Simulation summary

cubic WIr3 (Pm-3m, no. 221), Ta-for-W substitution (Ta_W), 1 in 8 by GGA-PBEsol => energy of substitution -1.7 eV
orthorhombic HgZnSeTe(010) surface (Pmn21, no. 31), 8.7 Å film by HSE => computed direct gap Eg,dir 1.691 eV
tetragonal CdIn2O4 (cadmium indium oxide) (I41/amd, no. 141), Se-for-Cd substitution (Se_Cd), 1 in 4 by DD-r²SCANH (remark: doubtful) => computed maximum bandgap in the neighbourhood of the Fermi energy 1.797 eV
tetragonal BeCu2GeSe4 (I-42m, no. 121), Sb-for-Se substitution (Sb_Se), 1 in 16 by r²SCAN => lattice parameter a 5.400 Å, lattice constant c 11.30 Å, average of the 4 shortest interatomic distances from the doping site 2.505 Å, ΔV/V (per-atom volumes) 1.460 %
LuScS2Br2, neutral Lu vacancy (V_Lu) in a sheet, 36-atom cell by GGA-PBEsol (remark: doubtful) => workfunction 6.7 eV
tetragonal Zr4AuAg (P4/mmm, no. 123) by HSE (remark: doubtful: it includes the strain energy of another functional's geometry) => ΔHf -0.3 eV atom⁻¹
AgAl (P4/mmm), (100) surface, 12.8 Å film by r²SCAN => γ_surf 1.0 J/m^2
monoclinic MoO3 (molybdic oxide) (Cc, no. 9) by N12 (remark: doubtful) => average volume per atom 14 Å^3/atom; vs expt.: MoO3 (Pnma): volume 12.69 Å³/atom (diffraction)
hexagonal Mo3InS3 (P63/m, no. 176), neutral S vacancy (V_S), 28-atom cell by r²SCAN => average outward relaxation of the first-neighbor shell around the defect -0.015 Å, maximum atomic displacement in the host lattice 0.196 Å
Ca2MnO4 (dicalcium manganate), (010)-oriented slab, about 14 Å thick (on the ordered crystal's own axes) by DFT-LDA => ionisation energy 4.4 eV
PdNiF6 (R-3) by r²SCAN => lattice parameter a 4.887 Å, lattice constant c 13.50 Å; vs expt.: a = 4.93, c = 13.7 Å (LiSbF6 type)
monoclinic HfSe2 (hafnium(IV) selenide) (C2/m, no. 12) by DFT-LDA => computed energy band gap 0.3 eV; vs expt.: HfSe2 (phase not stated): band gap 1.13 eV (indirect, bulk)
delafossite CuGaO2 (R-3m), Ru substituting for Ga, 25% Ru by GGA-PBEsol => net magnetic moment of the simulation cell (spin only) 1 μB, maximum local spin moment 0.759 μB
triclinic PdSeI2(110) surface (P-1, no. 2), 10.7 Å film by HSE => computed energy band gap 1.3 eV
cubic Nb (columbium) (Fd-3m, no. 227) by optB88-vdW => computed energy band gap 0.0 eV; vs expt.: Nb (Im-3m): band gap 0 eV (a metal, no gap)
orthorhombic Y7Pt2Se2 (Imm2, no. 44) by optB88-vdW (remark: doubtful: it includes the strain energy of another functional's geometry) => ΔHf -1.2 eV atom⁻¹
orthorhombic Ba2WO5 (Pnma, no. 62), Ag-for-W substitution (Ag_W), 1 in 4 by HSE (remark: doubtful: it includes the strain energy of another functional's geometry) => energy of substitution 14.1 eV
rhombohedral Na2CdSnCl6 (R3, no. 146), Se-for-Cl substitution (Se_Cl) (site 1 of 2), 1 in 24 by r²SCAN => energy of substitution 2.4 eV
Hf3WAl8 (Cm), neutral Hf-on-Al antisite (site 1 of 4), 36-atom cell, from the pure elements by HSE (remark: doubtful: it includes the strain energy of another functional's geometry) => formation energy E_f 1.2 eV
tetragonal Zr2ZnAl (I4/mmm, no. 139) by HISS => computed energy band gap 0.0 eV
triclinic BaCoP2O7 (P-1, no. 2), Si-for-P substitution (Si_P) (site 1 of 2), 1 in 12 by r²SCAN => lattice parameter a 5.300 Å, lattice constant b 7.355 Å, lattice constant c 7.615 Å, average of the 4 shortest interatomic distances from the doping site 1.635 Å, ΔV/V (per-atom volumes) -0.088 %
SnTe (P-3m1) by HSE => D(E) averaged from about 0.4 eV below to about 0.4 eV above EF 0.146 states/eV per atom
tetragonal Sr2SnSb2 (P4/mbm, no. 127), neutral antisite Sb on the Sn sublattice (Sb_Sn), 30-atom cell, from the pure elements by r²SCAN => formation energy E_f -0.1 eV
orthorhombic AuCu2Zn(110) surface (Pmm2, no. 25), 6.5 Å film by HSE (remark: doubtful) => D(E) averaged from about 0.2 eV below to about 0.2 eV above EF 0.296 states/eV per atom